Calculated properties

EAM (force field) predicts that Ni5 Pt1 in C2/m has a minimum optical phonon frequency ω_min at the Γ point (imaginary modes negative) of 113.2 cm⁻¹. r²SCAN predicts that Cu2 Ga1 In1 O4 in C2/m (at 2.5 GPa) has a minimum optical phonon frequency ω_min at the Γ point (imaginary modes negative) of 98.48 cm⁻¹. GGA-PBEsol gives calcite-type AlBO3 in R-3c (+1.5% biaxial strain in the (0001) plane) a minimum optical phonon frequency ω_min at the Γ point (imaginary modes negative) of 311.9 cm⁻¹, an average high-frequency dielectric constant of 3.274, a zero-frequency electronic refractive index (directional average) of 1.809 and an optical anisotropy Δn (ne − no) of -0.095. PET-MAD-S 1.6 (machine-learned potential) gives Al3 Ga3 N5 P1 in P3m1 a minimum optical phonon frequency ω_min at the Γ point (imaginary modes negative) of 76.35 cm⁻¹. PET-OMat-S (machine-learned potential) predicts that C1 N1 Nb2 in P-3m1 (+2% biaxial strain in the (0001) plane, other dimensions held) has a minimum optical phonon frequency ω_min at the Γ point (imaginary modes negative) of 149.3 cm⁻¹. MACE-MPA-0 (machine-learned potential) gives Ge1 Ir6 Si2 in P-62m a minimum optical phonon frequency ω_min at the Γ point (imaginary modes negative) of -39.75 cm⁻¹. GGA-PBEsol predicts that Au1 Pd1 Sb1 Sn1 in P3m1 has a minimum optical phonon frequency ω_min at the Γ point (imaginary modes negative) of 65.69 cm⁻¹. GGA-PBEsol predicts that ordered GaP0.8As0.2 in I-4 has a minimum optical phonon frequency ω_min at the Γ point (imaginary modes negative) of 102.7 cm⁻¹, an average high-frequency dielectric constant of 11.11 and a zero-frequency electronic refractive index (directional average) of 3.332. PET-OMat-S (machine-learned potential) predicts that Bi1 Li1 Mg1 in P4/nmm has a minimum optical phonon frequency ω_min at the Γ point (imaginary modes negative) of 38.93 cm⁻¹. DFT-LDA predicts that Al4 N1 P3 in P-43m has a minimum optical phonon frequency ω_min at the Γ point (imaginary modes negative) of 148.5 cm⁻¹. PBE+D3(BJ) predicts that HfSSe in P3m1 (+0.5% biaxial strain in the (0001) plane) has a minimum optical phonon frequency ω_min at the Γ point (imaginary modes negative) of 108.1 cm⁻¹. r²SCAN predicts that AlB2-type YB2 in P6/mmm (+1% biaxial strain in the (0001) plane) has a minimum optical phonon frequency ω_min at the Γ point (imaginary modes negative) of 349.7 cm⁻¹. GGA-PBEsol predicts that wurtzite CdTe in P6_3mc has a minimum optical phonon frequency ω_min at the Γ point (imaginary modes negative) of 27.16 cm⁻¹. GGA-PBEsol predicts that cubic BaTiO3 (+1% uniaxial strain along [110], other dimensions held) has a minimum optical phonon frequency ω_min at the Γ point (imaginary modes negative) of -215.2 cm⁻¹, an average high-frequency dielectric constant of 6.745 and a zero-frequency electronic refractive index (directional average) of 2.597. Experimentally, unstrained BaTiO3 (cubic perovskite, Pm-3m) has a refractive index of 2.4 (single crystal, paraelectric phase). Experimentally, unstrained BaTiO3 (tetragonal perovskite, P4mm) has an electronic permittivity of 5.3 (single crystal, ellipsometry). GGA-PBEsol predicts that ordered CdSe0.5S0.5 in P-4m2 (+1% uniaxial strain along [100]) has a minimum optical phonon frequency ω_min at the Γ point (imaginary modes negative) of 47.24 cm⁻¹. SevenNet-l3i5 (machine-learned potential) gives Se1 Zn1 in P6_3mc (on the lattice of ZnS) a minimum optical phonon frequency ω_min at the Γ point (imaginary modes negative) of 29.64 cm⁻¹. SevenNet-0 (machine-learned potential) predicts that Ba6 Ge1 O2 Sn1 in P4/mmm has a minimum optical phonon frequency ω_min at the Γ point (imaginary modes negative) of 29.27 cm⁻¹. GGA-PBEsol gives Be2 S4 Se1 Zn3 in R3m a minimum optical phonon frequency ω_min at the Γ point (imaginary modes negative) of 46.85 cm⁻¹, an average high-frequency dielectric constant of 6.048, a zero-frequency electronic refractive index (directional average) of 2.459 and an optical anisotropy Δn (ne − no) of 0.030. r²SCAN predicts that Al2 Ga2 O8 Sn1 in C2/m has a minimum optical phonon frequency ω_min at the Γ point (imaginary modes negative) of 131.5 cm⁻¹, an average high-frequency dielectric constant of 3.322 and a zero-frequency electronic refractive index (directional average) of 1.823. GGA-PBE predicts that K1 Li2 Na1 Se2 in P4mm (+2% biaxial strain in the (001) plane, other dimensions held) has a minimum optical phonon frequency ω_min at the Γ point (imaginary modes negative) of 66.00 cm⁻¹, an average high-frequency dielectric constant of 4.306, a zero-frequency electronic refractive index (directional average) of 2.075 and an optical anisotropy Δn (ne − no) of -0.039. GGA-PBEsol gives As1 Na1 Ti1 in P4/nmm a minimum optical phonon frequency ω_min at the Γ point (imaginary modes negative) of 124.6 cm⁻¹. PET-MAD-S 1.6 (machine-learned potential) gives N2 O1 Zr2 in I4/mmm (at 4.5 GPa) a minimum optical phonon frequency ω_min at the Γ point (imaginary modes negative) of 135.0 cm⁻¹. GGA-PBEsol predicts that Ga2AlP3 in P3m1 (+2.4% biaxial strain in the (0001) plane, other dimensions held) has a minimum optical phonon frequency ω_min at the Γ point (imaginary modes negative) of 51.54 cm⁻¹. PET-OMat-S (machine-learned potential) gives ordered GaP0.5As0.5 in P3m1 (-1% biaxial strain in the (10-10) plane) a minimum optical phonon frequency ω_min at the Γ point (imaginary modes negative) of 58.34 cm⁻¹.